{"formula": "BiSc2SbSe2Te4", "sg": "Pm, #6", "xc": "SevenNet-0 (machine-learned potential)", "volume [Å³/atom]": 33.6}
{"formula": "2H-ScCuO2", "sg": "P63/mmc", "expt.": "volume = 12.79 Å³/atom (300 K, diffraction)", "xc": "MACE-MPA-0 (machine-learned potential)", "volume [Å³/atom]": 13.1}
{"formula": "TaNbP2", "sg": "Cm, #8", "xc": "GGA-PBEsol", "volume [Å³/atom]": 15.5}
{"formula": "AgCo3", "sg": "Pm-3m, #221", "xc": "EAM (force field)", "volume [Å³/atom]": 12.9}